Crystal, Symmetry, Case, Method, Remark, Result, lab value
I2 Nb1 Se1, -, isolated sheet, PBEsol, doubtful, electron affinity χ 4.59 eV, -
As2 Cu1 In1 Li2, No. 160, at 10 GPa, PBEsol, -, unit cell dimension a 4.052 Å; c-axis length 20.25 Å; mass density 5.918 g/cm³; average nearest-neighbor distance 2.402 Å; average In-site bond length (4 nearest neighbors) 2.594 Å, -
S3 Sn1 Te1 W1, No. 11, -, r²SCAN+rVV10, -, heat of formation -0.33 eV per atom, -
half-Heusler titanium cobalt antimonide, -, uniaxial strain ∥ [110]: +1.2%, PET-MAD-S 1.6+D3(BJ) (machine-learned potential), -, "elastic strain energy 1.474 meV per atom; uniaxial stress (+ tensile, − compressive) 2.404 GPa", -
Al3 In1 O6, No. 8, with the lattice vectors of InGa3O6, vdW-DF2, -, computed energy band gap 1.95 eV, -
Mo1 N1 Ti1, No. 14, -, PW91, doubtful: it includes the strain energy of another functional's geometry, heat of formation -0.83 eV per atom, -
hexagonal boron nitride, -, -, B3LYP, -, computed minimum direct band gap 5.260 eV, "BN (hexagonal (layered), P63/mmc): smallest direct gap 6.42 eV (film, 300 K, photocurrent excitation spectroscopy)"
WTe2, -, sheet, PBE, -, electron affinity χ 3.65 eV, -
H2 K1 Rb1, No. 123, -, GW (G0W0@PBE), -, computed energy band gap 4.49 eV, -
alpha-quartz SiO2, P3221, +1% biaxial strain in the (0001) plane, PBE, -, unit cell dimension a 5.080 Å; c-axis length 5.506 Å; mass density 2.433 g/cm³; average nearest-neighbor distance 1.626 Å; minimum distance from O to its nearest neighbors 1.626 Å; maximum first-shell O–neighbour separation r_max 1.628 Å, "unstrained SiO2 (quartz, P3121): density 2.6 g/cm³ (293 K); unstrained SiO2 (α-quartz, P3121): a = 4.91, c = 5.371 Å (polycrystal, natural mineral in ore, XRD Rietveld refinement)"
Ca1 Co1 O1 S1, No. 47, -, PBE, -, net magnetization 0.51 Bohr magnetons per atom, -
Bi1 Hf1 K1 O6 Sr1, No. 216, +1.5% (001) biaxial strain, PBEsol, doubtful, hole eff. mass (directional harmonic avg.) 1.346 m_e, -
C2 Cr1 Mo1, No. 194, -0.5% (0001) biaxial strain, PBEsol, "doubtful: the average over energy may be far from the value at the Fermi level itself, and can even change the other way", electronic density of states near the Fermi level (within about 0.2 eV) 0.310 states/eV per atom, -
Cu1 O2 Sn1, -, "isolated sheet, -0.8% uniaxial strain along the shortest lattice vector", PBEsol, doubtful, electron work function 5.10 eV, -
gallium monosulfide, -, "isolated sheet, with the lattice vectors of GaSe", PBE, -, lowest zone-center optical phonon frequency (negative if imaginary) 69.26 cm^-1, -
Cd1 Mg2 O8 Sn5, No. 6, -, r2SCAN, -, hole eff. mass (directional harmonic avg.) 1.647 m_e, -
Co2 Cu2 Pt1, No. 160, -, PBE, -, net magnetization 0.70 Bohr magnetons per atom, -
Ca1 O4 Zn3, No. 160, -, PBEsol, -, hole eff. mass (directional harmonic avg.) 0.995 m_e, -
3C-SiC, F-43m, +2% biaxial strain in the (001) plane, PBEsol, -, mean atomic volume 10.6 Å³/atom, unstrained SiC (F-43m): volume 10.35 Å³/atom (diffraction)
Co1 Mn1 Pd2, No. 47, -, PBEsol, -, net magnetization 1.60 Bohr magnetons per atom, -
Rb2TaNbO6, Pmm2, -, HSE06@PBE, -, computed minimum direct band gap 4.318 eV, -
FeNbS4, P-6m2, +4.5% biaxial strain in the (0001) plane, rev-vdW-DF2, -, mean atomic volume 18.8 Å³/atom, -
Al1 In1 Mg1 O4, No. 74, uniaxial strain ∥ [001]: -1%, PBEsol, -, unit cell dimension a 5.946 Å; b lattice parameter 6.155 Å; c-axis length 8.529 Å; mass density 4.896 g/cm³; average nearest-neighbor distance 1.974 Å; minimum distance from Al to its nearest neighbors 1.909 Å, -
Ga1 Mn3, No. 223, -, vdW-DF2, -, net magnetization 0.32 Bohr magnetons per atom, "Ga1 Mn3 (D022, I4/mmm): saturation moment per atom 0.26 μB"